DFT results

Calculations on Ti substituting for In in AuIn2 [Fm-3m] (25% Ti) with AM05 yield a density of states within about 0.4 eV of the Fermi level of 0.508 states/eV per atom.
Calculations on S substituting for N (5-fold site) in Ca7Mg2N6 [C2/m] (1 in 12) with GGA-PBEsol yield a net spin moment of the cell of 0.944 μB and a largest spin moment on one atom of 0.048 μB.
Calculations on neutral interstitial He (He_i) in AlMnTlF6 [P312, trigonal] (27-site supercell) with PBEsol+DMFT yield a largest lasting moment of a d shell in the paramagnet of 4.920 μB and a largest instantaneous moment of a d shell of 4.928 μB.
With HSE06, we obtain for a (001)-oriented film of CmAs (roughly 12 Å in thickness, erbium in place of the outermost curium) a density of states within about 0.2 eV of the Fermi level of 0.028 states/eV per atom, a spin polarisation near the Fermi level of 89.64 % and a largest spin moment on one atom of 6.827 μB.
With r²SCAN, we obtain for Ga2NiLu [Cmcm, orthorhombic] a density of 9.543 g/cm³, a mean distance to the nearest neighbour of 2.537 Å, a lattice constant a of 4.057 Å, a lattice constant b of 9.801 Å, a lattice constant c of 6.530 Å and a mean distance from Lu to its 13 nearest neighbours of 3.018 Å.
With GGA-PBEsol, we obtain for a neutral Hf vacancy (V_Hf) in MoZr3Hf2N6 [P31m, trigonal] (pure-element reservoirs, 36-atom supercell) a formation energy of 4.98 eV.
With SCAN+rVV10, we obtain for the (001) surface of Sc2MoO6 [P42/mnm] (13.9 Å film) (remark: doubtful: it includes the strain energy of another functional's geometry) a surface energy of 1.65 J/m².
Calculations on the (001) surface of MgTi4O8 [F-43m] (8.4 Å film) with HISS (remark: doubtful: it includes the strain energy of another functional's geometry) yield a surface energy of 0.68 J/m².
Calculations on Si substituting for Ga (4-fold site) in Ga4VO8 [C2/m] (1 in 8) with HSE06 yield a theoretical gap between filled and empty levels of 1.306 eV, a net spin moment of the cell of 3 μB and a largest spin moment on one atom of 1.306 μB.
Calculations on a neutral Ta-on-Nb antisite defect (Ta_Nb) (site 1 of 2) in Nb2Ta4C3 [P3m1, trigonal] (36-site supercell) with r²SCAN yield a density of states within about 0.4 eV of the Fermi level of 0.277 states/eV per atom.
Calculations on a (010)-oriented film of GaNaK2As2 (approx. thickness 7 Å, Rb instead of the outermost K) with HSE06 yield a theoretical band gap of 1.04 eV.
Calculations on an Al-for-Hg substitution (Al_Hg) in HgB4O7 [Pmn21, orthorhombic] (site fraction 1/4) with r2SCAN+D4 yield a theoretical widest gap near the Fermi level of 2.377 eV and a theoretical gap between filled and empty levels of 0.000 eV.
Experimentally, undoped MgSiAs2 (I-42d) has an optical gap of 1.83 eV (at an unstated temperature). With HSE06, we obtain for a Fe-for-Mg substitution (Fe_Mg) in chalcopyrite MgSiAs2 (site fraction 1/10) a theoretical widest gap near the Fermi level of 1.664 eV, a theoretical gap between filled and empty levels of 1.664 eV, a net spin moment of the cell of 4 μB and a largest spin moment on one atom of 3.553 μB.
With HSEsol, we obtain for the (100) face of CdMgSSe [Pmn21, orthorhombic] (10.4 Å thin film) an ionization energy of 6.63 eV.
With GGA-PBEsol, we obtain for the (10-10) face of Cd2Pb4Se5Te [P-3m1, trigonal] (3.7 Å thin film) an electron affinity of 3.93 eV.
With r²SCAN, we obtain for a Ru-for-Rh substitution (Ru_Rh) in PtRhGe2 [Pmn21, orthorhombic] (site fraction 1/8) a density of states within about 0.4 eV of the Fermi level of 0.218 states/eV per atom.